DFT results

Within PBE+D3(BJ), a sheet of InGaSe₂ (space group Cm, No. 8) (1 layer) is found to have a mean distance to the nearest neighbour of 2.535 Å, a height between the outermost atoms of 5.329 Å, a lattice constant a of 3.892 Å and a lattice constant b of 20.27 Å.
Within MACE-MPA-0 (machine-learned potential), the NbWSi₄(1 0 0) surface (space group Cmmm, No. 65) (6.9 Å film) is found to have a surface energy of 1.8 J/m2.
A sheet of Hf₂ZrSe₆ (space group R-3, No. 148) (2 layers) was studied in r²SCAN+D3(BJ)-ATM, where its cleavage energy equals 0.3 J/m2.
In at the Sn position (site 1 of 2) in MgZnSn₄O₁₀ (space group Amm2, No. 38) (1 in 12) was studied in PBE, where its lattice constant a equals 10.32 Å, its lattice constant b equals 4.016 Å, its lattice constant c equals 10.50 Å, its mean distance from the doped site to its 6 nearest neighbours equals 2.189 Å and its change in volume per atom equals 0.331 %.
Within BLYP, the (100) surface of VWN2 (space group Imm2) (8.4 Å film) is found to have a work function of 4.2 eV.
Within PBE, Al₃SbP₂ (space group Cc, No. 9) is found to have a formation energy of -0.4 eV/atom.
the NbPS(0 0 1) surface (space group Immm, No. 71) (5.9 Å film) was studied in PBE, where its surface energy equals 1.4 J/m2.
Within PBEsol+D3(BJ), the wurtzite InP(10-10) surface (14.6 Å film) is found to have a calculated smallest direct gap of 0.795 eV. In the lab, InP (P63mc) shows a band gap of 1.42 eV (nanostructure, 300 K, photoluminescence).
Within PBE, the (010) surface of Sr2CuO3 (space group Immm) (8.0 Å film) is found to have a surface energy of 0.9 J/m2.
AlVC2 (space group P63mc) was studied in PBEsol, where its electron effective mass equals 0.62 m_e.
Within HSE06@PBE, the (11-20) surface of Ga4AlAs5 (space group Cm) (8.1 Å film) is found to have an ionization potential of 5.4 eV.
SiGe₅N₈ (space group Pm, No. 6) was studied in PBEsol, where its calculated widest gap near the Fermi level equals 2.511 eV and its calculated gap between filled and empty levels equals 2.511 eV.
Within PBE, AgBiO2 (space group Pmc21) is found to have a volume of 17 Å³/atom.
NbRuO₄ (space group P2₁/c, No. 14) was studied in PBE, where its magnetic moment equals 0.1 μB/atom.
the In₂Ga₃As₅(1 0 0) surface (space group I-4m2, No. 119) (6.2 Å film) was studied in PBE (remark: doubtful: it includes the strain energy of another functional's geometry), where its surface energy equals 0.6 J/m2.
Within PBEsol, the R8 Ge(11-20) surface (space group R-3, No. 148) (12.3 Å film, hydrogen-capped) is found to have an ionization potential of 4.3 eV.